Computed values

formula	symmetry	case	experiment	functional	remark	net magnetic moment [μB per atom]
iron rhodium germanide FeRhGe	P6̄2m	[112̄0], [11̄00] shear strain component = +6.75%	-	LAK	-	1.02
CrNbS4	Cmmm	-2.25% biaxial strain in the (001) plane, other dimensions held	-	DFT (LDA)	-	0.35
Ir-Ni-Cu compound IrNi₂Cu	Pmmm	-	-	optB88-vdW	-	0.12
La-Mn-Mg compound LaMnMg₂	P4/mmm	in the LaMnAl₂ lattice	-	DFT-PBE	-	0.72
iron monoselenide	Cmme	uniaxial [010] strain of +1.5%	-	DFT (LDA)	-	0.00
CoSi	Pmmn	-	-	DFT-HSE06	-	0.39
MnNiSb2S6	C2	-	-	r2SCAN+rVV10	-	0.27
isoferroplatinum (Pt₃Fe)	-	-	Pt3Fe (disordered, Fm-3m): saturation moment per atom = 1 μB (disordered by plastic deformation, 24.9 at.% Fe)	DFT (LDA)	not the ground state	0.98
titanium manganese silver oxide Ti₂Mn₆AgO₁₃	R3̄	-	-	DFT-r2SCAN	-	1.14
Ni-Pd compound Ni₃Pd	Fm3̄m	-	Ni0.75Pd0.25 (alloy, Fm-3m): saturation moment per atom = 0.59 μB	DFT-PBE	-	0.54
Fe-Ir compound FeIr	R3̄m	(0001) biaxial strain, ε = +1.5%	-	DFT-PBE	-	0.00
potassium copper phosphide K₄CuP₂	R3̄m	in the K₄CdP₂ lattice	-	DFT-PBEsol	-	0.14
YCrO3	Pnma	-	-	mBJ	not the ground state	0.60
Lu-Ni compound LuNi₅	P6/mmm	-	-	LDA (VWN)	-	0.22
BaCrSi3O9	P-6c2	-	-	PBE+U	-	0.00
V2TaMoS8	P-6m2	+2.25% biaxial strain in the (0001) plane, other dimensions held	-	DFT-PBEsol	-	0.14
SrB₂MnO₆	R3̄	-	-	DFT-r2SCAN	-	0.30
NbV3O8	Pmmm	+1.5% shear strain between [100] and [010]	-	DFT-PBEsol	-	0.31
B2 FeCo	Pm3̄m	uniaxial [110] strain of -1%	unstrained FeCo (Pm-3m): saturation moment per atom = 2.42 μB (ordered alloy)	WC	-	2.25
bismuth iron aluminum oxide BiFe₂AlO₆	R3	[11̄00], [0001] shear strain component = +3.6%	-	PBEsol+U	-	0.00
CsCl-type MnNi	-	16 GPa	-	revPBE	-	2.12
Rb-Eu-Tl compound Rb₂EuTl₇	Cmcm	-	-	PBE+U	-	0.71
Co-Au-In compound Co₂Au₃In₃	P3m1	uniaxial [0001] strain of +1.5%	-	rVV10	-	0.37
L12 MnNi₃	Pm3̄m	-	saturation moment per atom = 1.02 μB (Cu3Au type (L1_2))	DFT-PBE	-	1.22
Fe-Co compound Fe₅Co₃	Im3̄m	(111) biaxial strain, ε = -1.5%	-	DFT-PBEsol	-	2.27
Mn₂OS	P2₁/m	-	-	DFT-PBEsol	-	0.00
vanadium aluminum oxide V₃AlO₆	R3	-	-	PW91	-	0.20
vanadium indium nitride V₃InN₄	Pm3̄m	-	-	DFT-PBEsol	not the ground state	0.38
Ti2TaVS8	Cmm2	-	-	DFT-PBEsol	-	0.11
chromium ditelluride	-	two-dimensional crystal, +2% in-plane uniaxial strain perpendicular to the shortest lattice vector	-	DFT-PBEsol	-	0.80
Fe-Co-Ni-Ga compound Fe₃Co₄Ni₂Ga₃	P3̄m1	-	-	DFT (LDA)	-	1.09
HfNb2TiO8	Cmm2	+4.5% biaxial strain in the (010) plane	-	LAK	-	0.17